First-principles data

Compound & Symmetry & Case & measured & Theory & Result \\
\hline
tetragonal Ag$_{2}$ZnPbS$_{4}$ & I$\bar{4}$ & -1.5% biaxial strain in the (001) plane, other dimensions held & - & PET-OMat-S (machine-learned potential) & strain-induced change in total energy 4.072 meV atom⁻¹; average in-plane stress (tensile positive) -1.851 GPa \\
cubic LiTaOsGe & F$\bar{4}$3m & - & - & HSE06 hybrid DFT & calculated minimum direct energy gap 2.253 eV \\
orthorhombic ordered ZnS$_{0.4}$Se$_{0.6}$ & Imm2 & - & ZnS0.4Se0.6 (alloy, F-43m): band gap = 2.83 eV (film, optical transmittance) & HSE06 hybrid DFT & calculated minimum direct energy gap 2.685 eV \\
chalcopyrite AgInSe2 & I-42d & -3% uniaxial strain along [110] & unstrained AgInSe2 (I-42d): a = 6.104, c = 11.714 Å (powder, X-ray diffraction); unstrained AgInSe2 (chalcopyrite, I-42d): density = 5.81 g/cm³ (X-ray) & HSE06 hybrid DFT & lattice parameter along the a axis 6.076 Å; cell parameter along the c axis 12.14 Å; mass density 5.642 g cm⁻³; mean NN distance 2.614 Å; shortest bond length from Se to its first coordination sphere 2.598 Å; distance from selenium to the furthest atom in its first coordination sphere 2.662 Å \\